Simulation summary

According to GGA-PBEsol, ordered In0.5Ga0.25Al0.25N (I-4) (remark: doubtful) has an average high-frequency dielectric constant of 6.861 and a directionally averaged long-wavelength refractive index of 2.619.

According to GGA-PBE, cubic perovskite silver tantalate has an average high-frequency dielectric constant of 6.587, a directionally averaged long-wavelength refractive index of 2.567, an extraordinary minus ordinary refractive index of 0.000 and a lowest zone-center optical phonon frequency (negative if imaginary) of 31.24 cm⁻¹.

According to GGA-PBEsol, GaAs (P63mc) (on the lattice of GaP) (remark: doubtful) has an average high-frequency dielectric constant of 11.54. Measurements on unstrained GaAs (F-43m) find an electronic permittivity of 10.9 (used at 9-11 um).

According to GGA-PBEsol, CaCd2P2 (P-3m1) (+1.6% uniaxial strain along [11-20]) (remark: doubtful) has an average high-frequency dielectric constant of 12.30 and a directionally averaged long-wavelength refractive index of 3.508.

At the GGA-PBEsol level, ordered Ge0.5Sn0.5O2 (Cmmm) (remark: doubtful) shows an average high-frequency dielectric constant of 4.648 and a directionally averaged long-wavelength refractive index of 2.156.

At the GGA-PBEsol level, ordered In0.5Ga0.25Al0.25P (Cm) (-1% biaxial strain in the (001) plane) (remark: doubtful) shows an average high-frequency dielectric constant of 10.22 and a directionally averaged long-wavelength refractive index of 3.196.

At the r²SCAN level, ordered AgInI0.5Cl0.5Br (P4mm) shows an average high-frequency dielectric constant of 4.460.

At the GGA-PBEsol level, hexagonal cadmium sulfide (remark: doubtful) shows an average high-frequency dielectric constant of 6.522 and a directionally averaged long-wavelength refractive index of 2.554. Experiment gives it an electronic permittivity of 5.32 and a refractive index of 2.48 (hexagonal, 6mm, at 630 nm, uniaxial).

At the PBE+D3 level, lithium iodide (P6_3mc) (-2.25% biaxial strain in the (0001) plane) shows an average high-frequency dielectric constant of 3.293, a directionally averaged long-wavelength refractive index of 1.815 and an extraordinary minus ordinary refractive index of 0.003. Measurements on unstrained LiI (Fm-3m) find an electronic permittivity of 3.8 (tabulated). Measurements on unstrained LiI (NaCl type, Fm-3m) find a refractive index of 1.955 (at 589 nm, 291 K).

According to GGA-PBE, cubic BAs (F-43m) (-0.5% biaxial strain in the (001) plane) has an average high-frequency dielectric constant of 9.830.

According to r²SCAN, magnesium germanium nitride (R-3m) (-2% biaxial strain in the (0001) plane) has an average high-frequency dielectric constant of 5.578, a directionally averaged long-wavelength refractive index of 2.362 and an extraordinary minus ordinary refractive index of -0.150.

At the GGA-PBEsol level, Cd3F2Br2Cl2 (Fmmm) (+2% uniaxial strain along [010]) shows an average high-frequency dielectric constant of 3.138.

According to DFT-LDA, zirconia (P4_2/nmc) has an average high-frequency dielectric constant of 5.578. When it is measured, the electronic permittivity is 4.9 (tetragonal, average over directions).

At the GGA-PBEsol level, AlBiO4 (P3_221) (remark: doubtful) shows an average high-frequency dielectric constant of 4.393 and a directionally averaged long-wavelength refractive index of 2.096.

At the r²SCAN level, rock salt cesium fluoride (Fm-3m) shows an average high-frequency dielectric constant of 2.275, a directionally averaged long-wavelength refractive index of 1.508 and an extraordinary minus ordinary refractive index of 0.000. Experiment gives it an electronic permittivity of 2.16 and a refractive index of 1.478 (at 589.3 nm, immersion method).

According to GGA-PBEsol, Na2PdC2 (P-3m1) (-1.2% biaxial strain in the (0001) plane) (remark: doubtful) has an average high-frequency dielectric constant of 7.931 and a directionally averaged long-wavelength refractive index of 2.816.